First-principles data

We ran PBE0 on Rb$_{2}$NaInI$_{4}$ (space group P2/m, no. 10) (+0.75% equibiaxial strain in (100)) and found that its computed smallest direct gap is 4.270 eV. We ran r2SCAN+D3(BJ)-ATM on Ag$_{2}$ScF$_{5}$ (space group Immm, no. 71) (under 6 GPa) and found that its computed smallest direct gap is 2.046 eV. Experiment gives unstrained AgAlTe2 (I-42d) a band gap of 2.3 eV. We ran DFT-HSE06 on silver aluminum telluride (space group Pmn2$_{1}$, no. 31) (+1.6% equibiaxial strain in (100)) and found that its computed smallest direct gap is 0.713 eV, its energy relative to the unstrained cell is 3.363 meV/atom and its mean in-plane stress, positive in tension is 1.090 GPa. We ran DFT-PBEsol on SnGeSi4 (space group I-4m2) (+1.2% shear strain between [110] and [001]) and found that its computed smallest direct gap is 0.169 eV. When Al2Ga2SbAs3 (space group Pmm2) (+1.5% biaxial strain in the (001) plane) is calculated with DFT-HSE06, the computed smallest direct gap is 1.288 eV, the energy relative to the unstrained cell is 3.737 meV/atom and the mean in-plane stress, positive in tension is 1.608 GPa. When calcium nitride fluoride (space group R$\bar{3}$m, no. 166) is calculated with DD-r2SCANH, the computed smallest direct gap is 3.801 eV. We ran MS2 on RbKMg$_{2}$As$_{2}$ (space group P4mm, no. 99) and found that its computed smallest direct gap is 1.698 eV. We ran DFT-HSE06 on ordered Mg$_{0.75}$Zn$_{0.25}$O (space group P$\bar{6}$m2, no. 187) and found that its computed smallest direct gap is 4.491 eV. We ran WC on SnSi5 (space group P3m1) (+3% biaxial strain in the (0001) plane) (remark: doubtful: the gap is so narrow that the bands may be crossed or inverted) and found that its computed smallest direct gap is 0.156 eV. When calcium carbonate (space group Imm2, no. 44) is calculated with WC, the computed smallest direct gap is 5.105 eV. When half-Heusler ZrCoAs (-1.2% equibiaxial strain in (001)) is calculated with DFT (LDA), the computed smallest direct gap is 1.960 eV. When BaScAuTe3 (space group P21/m) is calculated with B1WC, the computed smallest direct gap is 0.984 eV. We ran DFT-HSE06 on GaAl$_{2}$Sb$_{3}$ (space group P3m1, no. 156) (under 2 GPa) and found that its computed smallest direct gap is 1.358 eV. We ran r2SCAN+D3(BJ) on ordered Rb$_{0.8}$K$_{0.2}$H (space group R$\bar{3}$m, no. 166) and found that its computed smallest direct gap is 3.390 eV. We ran AM05 on ordered AlAs$_{0.25}$Sb$_{0.75}$ (space group Amm2, no. 38) (under 3 GPa) and found that its computed smallest direct gap is 0.544 eV. We ran r2SCANh on cesium hafnium bromide (space group P$\bar{3}$m1, no. 164) and found that its computed smallest direct gap is 4.378 eV. When ZnS (P63mc) is measured, the band gap is 3.85 eV (4H). When 4H-ZnS (space group P63mc) is calculated with DD-r2SCANH, the computed smallest direct gap is 3.772 eV. Measurements on Ba2In2O5 (Ima2) find an optical gap of 2.94 eV (at an unstated temperature, by diffuse reflectance spectroscopy, on a polycrystal). When barium indate (space group I$\bar{4}$2m, no. 121) is calculated with DSH, the computed smallest direct gap is 4.531 eV. We ran MN15 on In4GaAlP6 (space group P3m1) and found that its computed smallest direct gap is 2.954 eV. In the lab, unstrained SnS2 (P-3m1) shows a smallest direct gap of 2.88 eV (optical measurement). We ran DFT (LDA) on 4H-tin disulfide (+3.38% [1$\bar{1}$00]/[0001] shear strain) and found that its computed smallest direct gap is 1.259 eV. We ran DFT-HSE06 on MgIn$_{2}$ZrN$_{4}$ (space group I$\bar{4}$2m, no. 121) and found that its computed smallest direct gap is 3.013 eV. We ran GW (G0W0 from r2SCAN) on copper(I) tetracyanoborate (space group P$\bar{4}$3m, no. 215) (-1.6% equibiaxial strain in (001)) and found that its computed smallest direct gap is 5.267 eV. We ran DFT-HSE06 on LiAuSi2 (space group P-6m2) and found that its computed smallest direct gap is 0.877 eV. We ran MN15-L on TlScF$_{6}$ (space group R$\bar{3}$, no. 148) (under 5 GPa) and found that its computed smallest direct gap is 5.240 eV.